InSbSe3 (Pnma): theory against experiment

Band gap. Calculations give 0.86 eV with DFT (PBEsol), 1.64 eV with DD-RSH-CAM with spin-orbit coupling, 1.16 eV with DFT (r2SCAN), 1.62 eV with DD-r2SCANH with spin-orbit coupling, 1.49 eV with HSE06+D3, 0.85 eV with PBEsol+D3(BJ), 1.53 eV with G0W0 with spin-orbit coupling, 1.60 eV with G0W0 from r2SCAN, by G0W0, as the ionisation rates use it, 1.38 eV with HLE17, 1.27 eV with r2SCAN+rVV10, 1.73 eV with HISS, 0.83 eV with DFT (LDA) and 1.63 eV with hybrid DFT (HSE06). Measurements give 0.92 eV (optical measurement).